First-principles data

Calculations on lithium aluminum hexahydride (No. 148) with PET-OMAD-S (machine-learned potential) yield an atomic volume of 9 Å3/atom. Experimentally, it has a volume of 8.94 Å³/atom (diffraction).
With DFT-r2SCAN, we obtain for a free-standing 2D crystal of NbSSe an average nearest-neighbor distance of 2.519 Å, a thickness t measured between outermost atomic centres of 3.203 Å, a lattice parameter a of 3.416 Å and an average distance from the Nb site to its 6 nearest neighbors of 2.542 Å.
Calculations on GdP$_2$Pd$_2$ (No. 139) with DFT-PBE yield a density of 8.497 g/cc, an average nearest-neighbor distance of 2.502 Å, a lattice parameter a of 4.124 Å, a unit-cell parameter c of 9.929 Å and an average distance from the Gd site to its 16 nearest neighbors of 3.173 Å. As measured, it has a = 4.08, c = 9.86 Å (ThCr2Si2-type tetragonal, 300 K, powder XRD).
With DFT-PBEsol, we obtain for GeSiTi$_2$ (No. 12) (-1.2% biaxial strain in the (001) plane) a maximum first-shell bond length around silicon of 3.079 Å and a lattice strain perpendicular to the (001) planes of 1.666 %.
Calculations on sodium oxide (No. 194) (at 0.5 GPa) with MACE-MPA-0+D3(BJ) (machine-learned potential) yield a single-crystal elastic constant C11 of 76.62 GPa, a single-crystal elastic constant C12 of 101.5 GPa, a single-crystal elastic constant C13 of 30.12 GPa, a single-crystal elastic constant C33 of 45.16 GPa and a single-crystal elastic constant C44 of 38.37 GPa.
Calculations on Ni2AuInSb (P3m1) with MACE-MPA-0 (machine-learned potential) yield a single-crystal elastic constant C44 of 37.45 GPa, a ν$_{VRH}$ of 0.337, a longitudinal wave speed c$_L$ in a polycrystal of 3.877 km s⁻¹, a shear sound speed (polycrystalline) of 1.923 km s⁻¹ and a Θ$_D$ (elastic) of 247.6 K.
With DFT-PBEsol, we obtain for C$_5$TaW$_4$ (No. 187) an atomic volume of 10 Å3/atom.
With DFT-r2SCAN, we obtain for Co4B3 (C2/c) a magnetization M of 0.5 μB per atom.
Calculations on niobium pentoxide (No. 65) (+1.6% uniaxial strain along [100]) with DFT-PBE yield a uniaxial tensile stress (negative in compression) of 3.466 GPa.
Calculations on Nb$_3$Sb$_4$Ta (No. 25) (at 1.5 GPa) with DFT-PBE yield a lattice parameter a of 3.717 Å, a lattice constant b of 3.742 Å, a unit-cell parameter c of 12.18 Å, a density of 9.280 g/cc, an average nearest-neighbor distance of 2.795 Å and an average distance from the Sb site to its 6 nearest neighbors of 2.803 Å.
With WC, we obtain for GeRu$_2$Si (No. 31) (remark: doubtful: it includes the strain energy of another functional's geometry) a ΔE$_f$ of -0.4 eV per atom.
Calculations on BaBiLiO$_6$Ti (No. 216) (at 12 GPa) with PBE0 yield a calculated lowest direct band-gap energy E$_{dir}$ of 3.442 eV.
Calculations on L10 FePt (P4/mmm) (+1% biaxial strain in the (001) plane) with DFT-r2SCAN yield a mean density of states in a window of roughly ±0.2 eV centred on E$_F$ of 0.649 states/eV per atom, a Fermi velocity averaged over the Fermi surface of 5.015 10⁵ m/s, a spin polarization near the Fermi level of -60.47 %, a largest local spin magnetic moment μ$_{spin}$ of 3.274 Bohr magnetons, an E$_{strain}$ of 2.056 meV atom⁻¹ and a ⟨σ$_∥$⟩ (tension positive) of 2.776 GPa. Experiment gives FePt (P4/mmm) an ordered moment of 2.8 μB (for Fe, by neutron diffraction, on a bulk sample).
With DFT-PBEsol, we obtain for Ga$_5$InN$_8$Sc$_2$ (No. 111) an atomic volume of 13 Å3/atom.
Calculations on GaAlO3 (Pm-3m) with SevenNet-l3i5 (machine-learned potential) yield a longitudinal wave speed c$_L$ in a polycrystal of 7.101 km s⁻¹, a shear sound speed (polycrystalline) of 3.054 km s⁻¹ and a Θ$_D$ (elastic) of 479.5 K.
With DFT-PBEsol, we obtain for Br$_3$ClRb$_4$ (No. 229) (on the lattice of Cs4Br3Cl) an average nearest-neighbor distance of 3.640 Å and an average distance from the Rb site to its 8 nearest neighbors of 3.640 Å.